When a CsCd(NO3)Cl2(11-20) slab [P6_3/mmc] is calculated with HSE06, with the vacuum from r2SCAN+rVV10, the HSE06 ionization potential is 8.04 eV and the E_vac − E_CBM (HSE06, most stable face) is 2.84 eV.
When Mn5Si3 [P63/mcm] is calculated with GGA-PBEsol (remark: the magnetic order is undecided), the largest local moment is 1.80 μ_B, the magnetisation μ0M is 0.00 T, the magnitude of the spin polarization at the Fermi level is 0.00 % and the energy of the lowest non-ferromagnetic order relative to the ferromagnetic state is -12 meV per magnetic atom. In the lab, Mn5Si3 (P63/mcm) shows an ordered moment of 2.3 μB (for Mn, the largest of the sites' moments).
We ran HSE06 hybrid DFT on CuMg2GaSe4 [I-4] and found that its calculated band gap is 2.21 eV.
We ran r2SCAN+rVV10 on interstitial N in Ga2SiTe [I-42d] (remark: with the framework broken) and found that its N binding energy (one added atom) is -1.02 eV.
When a MgAlSi(001) slab [Pnma] is calculated with the study of adsorption in BEEF-vdW (on RPBE's structures), the σ_BEEF-vdW(ΔE_ads(H)) is 0.13 eV, the σ_BEEF-vdW(ΔE_ads(S)) is 0.23 eV and the Bayesian error estimate (BEEF-vdW) for the difference in hydrogen and sulfur adsorption energies is 0.18 eV.
When Pd3Te2 [R32] is calculated with revTPSS, the magnetic moment is 0.00 Bohr magnetons per atom.
When LaZnC [C2/m] is calculated with GGA-PBEsol, the calculated band gap is 0.00 eV.
We ran r2SCAN meta-GGA on HfPd5Si [P4/mmm] and found that its modulus of rigidity is 70 GPa and its tensile modulus is 188 GPa.